DFT results

formula & symmetry & case & theory & remark & result & experiment \\
\hline
PbSnS₂ & P4/mmm & - & DFT-r2SCAN & - & mass density 6.312 g cm⁻³; avg. NN distance r_NN 2.949 Å; a 4.171 Å; cell length c 5.899 Å; average Pb-site bond length (6 nearest neighbors) 2.949 Å & PbSnS2 (teallite, Pnma): density 6.501 g/cm³ \\
Ca₂V₂O₇ (calcium pyrovanadate) & P1̄ & - & DFT-r2SCAN & - & calculated E_gap 3.20 eV & band gap 2.67 eV (powder, UV-visible absorption edge) \\
Y₅InN₆ & P2/m & - & GW (G0W0 from r²SCAN) & - & calculated E_g (direct) 1.282 eV & - \\
YGaH₆ & R3̄m & +2% biaxial strain in the (0001) plane & LAK & - & electronic density of states near the Fermi level (within about 0.2 eV) 0.049 states/eV per atom & - \\
thortveitite-type Sc2Ge2O7 & C2/m & - & DFT-HSE06 & - & calculated E_gap 6.35 eV & - \\
Cs₃TaS₂Se₂ & Fmm2 & - & r²SCAN+D3(BJ) & - & electron effective mass m* 0.99 mₑ & - \\
Be3ZnS3Se & R3m & - & DFT-PBEsol & without LO-TO splitting & highest optical phonon frequency at Γ 615 1/cm & - \\
Sn₃Si₆C & Imm2 & at 1 GPa & DFT-r2SCAN & - & electronic density of states near the Fermi level (within about 0.2 eV) 0.120 states/eV per atom & - \\
In₃GaPAs₃ & P3m1 & - & DFT-PBEsol & without LO-TO splitting & highest optical phonon frequency at Γ 315 1/cm & - \\
SrK₂SiS₃Se & P1 & - & r²SCAN0+SOC & - & calculated E_gap 4.89 eV & - \\
GaB₂As₃ & Imm2 & - & MACE-MPA-0 (machine-learned potential) & - & volume per atom 16.4 Å^3/atom & - \\
InGa₂Al₂P₅ & Cm & - & DFT-r2SCAN & - & enthalpy of formation -0.57 eV atom⁻¹ & - \\